Cs3Er2I9 (P63/mmc): calculated and measured properties

### Volume
| source | value | notes |
|---|---|---|
| r2SCAN+rVV10 | 44.88 Å³/atom | calculated |
| lab | 46.21 Å³/atom | diffraction |